Computed values

Calculations on Sc$_2$Ru$_3$Sn (Cmmm) with HSE yield a wavenumber of the lowest-lying optical phonon at the Brillouin zone centre (negative if imaginary) of 122.5 cm^-1.
With HISS, we obtain for CdZn$_3$S$_2$Se$_2$ (Pm) (remark: without LO-TO splitting) a highest phonon wavenumber at q = 0 (without LO–TO splitting) of 327 cm^-1.
Calculations on Ruddlesden-Popper Ba2ZrO4 (I4/mmm) with r²SCAN yield an average volume per atom of 16.9 Å³ per atom. In the lab, it shows a volume of 17.16 Å³/atom (diffraction).
Calculations on Ti$_2$SiC (P4/mmm) (uniaxial strain ε = -1% along [100]) with HSE yield a wavenumber of the lowest-lying optical phonon at the Brillouin zone centre (negative if imaginary) of -79.69 cm^-1.
With PET-MAD-S 1.6 (machine-learned potential), we obtain for In$_3$AlAs$_3$Sb (Pm) an average volume per atom of 28.5 Å³ per atom.
With PET-MAD-S 1.6 (machine-learned potential), we obtain for SrPtSn3 (Fmm2) a frequency of the highest optical mode at Γ in the computed cell of 189.8 cm^-1.
With r²SCAN, we obtain for Mg$_3$Nb$_2$O$_8$ (C2/m) (under uniaxial strain of -4.5% in the [001] direction, other dimensions fixed) an E(ε) − E(0) of 14.74 meV/atom and an axial stress under uniaxial loading (tensile positive) of -9.110 GPa.
Calculations on cubic BaNbO$_3$ with r²SCAN yield a D$_{calc}$ of 6.705 g/cc, an avg. NN distance r$_{NN}$ of 2.220 Å, a cell parameter a of 4.100 Å and a ⟨d⟩ from the Ba site to its 12 NNs of 2.899 Å. When BaNbO3 (Pm-3m) is measured, a = 4.039 Å (diffraction).
With GGA-PBEsol, we obtain for ε-bismuth(III) oxide (under biaxial strain of +1.5% in the (100) plane) an E(ε) − E(0) of 2.180 meV/atom and a mean in-plane stress (negative in compression) of 1.299 GPa.
With HSE, we obtain for ZnCu7 (Fm-3m) a theoretical E$_g$ of 0.00 eV.
With r²SCAN, we obtain for B-V2O5 (C2/c) (+1.5% biaxial strain in the (010) plane) a wavenumber of the lowest-lying optical phonon at the Brillouin zone centre (negative if imaginary) of 86.47 cm^-1, an average high-frequency dielectric constant of 7.786 and a static refractive index n(0) averaged over directions of 2.790. Experimentally, unstrained V2O5 (Pmmn) has an electronic permittivity of 4 and a refractive index of 2.42.
Calculations on BaYNO (P4/mmm) with HSE yield a theoretical lowest direct bandgap of 0.923 eV.
With r2SCAN+D3(BJ), we obtain for Ti$_6$Al$_3$CN$_2$ (C2/m) a mean density of states in a window of roughly ±0.4 eV centred on E$_F$ of 0.441 states/eV per atom.
With LDA, we obtain for rock-salt vanadium monocarbide (Fm$\bar{3}$m) ([110]–[001] shear strain: +3.38%) a mean density of states in a window of roughly ±0.2 eV centred on E$_F$ of 0.548 states/eV per atom and a mean Fermi speed of 4.752 10⁵ m/s.
With GGA-PBEsol, we obtain for CuAg$_2$SnTe$_4$ (I$\bar{4}$2m) a wavenumber of the lowest-lying optical phonon at the Brillouin zone centre (negative if imaginary) of 43.30 cm^-1.
Calculations on Tl$_4$IrO$_4$ (C2/m) with r²SCAN yield a mean radius of the first coordination shell around the thallium site of 2.933 Å.